How well do first-principles methods describe D019 Ti3Sn?

Lattice constant a: calculated: r2SCAN meta-GGA 5.89 Å; DFT (PBE) 5.912 Å; DFT (PBEsol) 5.838 Å | expt.: 5.916 Å (hexagonal D0_19, literature value); 5.9 Å (Ni3Sn type); 5.92 Å (D0_19)